Computed values

A Hg atom occupying an Ag lattice site (HgAg) (5-fold site) in disilver dimolybdate [No. 2] (sublattice concentration 1/8) was studied in SCAN+rVV10, where its largest local magnetic moment (spin contribution) equals 0.232 μ_B. Within DFT (r2SCAN), a Nb atom occupying an Al lattice site (NbAl) (6-fold site) in θ-aluminum(III) oxide [No. 12] (sublattice concentration 1/12) (remark: doubtful: differences from other cells or methods may come from unequal k-meshes, smearings or other settings) is found to have a largest local magnetic moment (spin contribution) of 1.114 μ_B. Cr2AlInSe6 [No. 8] was studied in HSE12s, where its largest local magnetic moment (spin contribution) equals 3.265 μ_B. Within r2SCAN+rVV10, a sheet of V2MnBr6 [No. 12] (2-layer slab) (remark: not the ground state) is found to have a largest local magnetic moment (spin contribution) of 4.619 μ_B. Within DFT (r2SCAN), the (110) surface of Y2V2O7 [C2/m] (16.0 Å film) is found to have a largest local magnetic moment (spin contribution) of 1.270 μ_B. Within hybrid DFT (HSE06), U2O2Te [No. 139] is found to have a largest local magnetic moment (spin contribution) of 2.106 μ_B. NiSnF6 [No. 148] was studied in DFT (PBEsol), where its largest local magnetic moment (spin contribution) equals 1.689 μ_B. Within DFT (PBEsol), a (110)-oriented surface of CmO2 [No. 225] (t_film = 9.5 Å) is found to have a largest local magnetic moment (spin contribution) of 5.724 μ_B. Within hybrid DFT (HSE06), ErCrO4 [I41/a] is found to have a largest local magnetic moment (spin contribution) of 2.987 μ_B. Within DFT (r2SCAN), Y3CoAlS7 [No. 173] is found to have a largest local magnetic moment (spin contribution) of 1.058 μ_B. CaMnCl6 [C2] was studied in rVV10, where its largest local magnetic moment (spin contribution) equals 2.791 μ_B. Rb2MnF5 [P4/mmm] was studied in LDA+U (remark: not the ground state), where its largest local magnetic moment (spin contribution) equals 3.732 μ_B. In experiments on Rb2MnF5 (P4/mmm), the ordered moment is 3.3 μB (for Mn, neutron powder diffraction). A (110)-oriented surface of CsUAuTe3 [No. 63] (t_film = 4.2 Å) was studied in DFT (PBEsol), where its largest local magnetic moment (spin contribution) equals 2.131 μ_B. Within vdW-DF, NaTl2CrCl6 [P-3m1] is found to have a largest local magnetic moment (spin contribution) of 2.941 μ_B. A (100)-oriented surface of VMoTaO6 [No. 113] (t_film = 4.8 Å) was studied in DFT (PBEsol) (remark: doubtful: differences from other cells or methods may come from unequal k-meshes, smearings or other settings), where its largest local magnetic moment (spin contribution) equals 0.796 μ_B. Within vdW-DF2, VAlO3 [No. 11] (remark: not the ground state) is found to have a largest local magnetic moment (spin contribution) of 1.835 μ_B. A (001)-oriented surface of LaCrS3 [No. 62] (t_film = 6.5 Å) was studied in DFT (r2SCAN), where its largest local magnetic moment (spin contribution) equals 2.955 μ_B. Within AM05+U, åkermanite-type Sr2CuSi2O7 is found to have a largest local magnetic moment (spin contribution) of 0.781 μ_B. MgCr3VS8 [R3m] was studied in TM, where its largest local magnetic moment (spin contribution) equals 2.806 μ_B. Within vdW-DF, a (100)-oriented surface of K2MnI5 [No. 107] (t_film = 8.3 Å) is found to have a largest local magnetic moment (spin contribution) of 3.999 μ_B. Ba2LaRuO6 [No. 2] was studied in TM (remark: not the ground state), where its largest local magnetic moment (spin contribution) equals 1.998 μ_B. Experiment gives it an ordered moment of 1.96 μB (powder, for Ru, neutron diffraction). Within DFT (r2SCAN), a vanadium atom occupying a Ti lattice site in Mg2ZrTiO6 [No. 99] (sublattice concentration 1/4) (remark: doubtful) is found to have a largest local magnetic moment (spin contribution) of 0.766 μ_B. Within DFT (PBEsol), Sc7NiI12 [No. 148] (remark: doubtful: the moment doesn't fit the electron count, so bands are partly filled on this k-mesh) is found to have a largest local magnetic moment (spin contribution) of 0.374 μ_B. Within DFT (PBEsol), a (11-20)-oriented surface of TaVCrC2 [No. 160] (t_film = 8.9 Å) (remark: doubtful) is found to have a largest local magnetic moment (spin contribution) of 1.049 μ_B.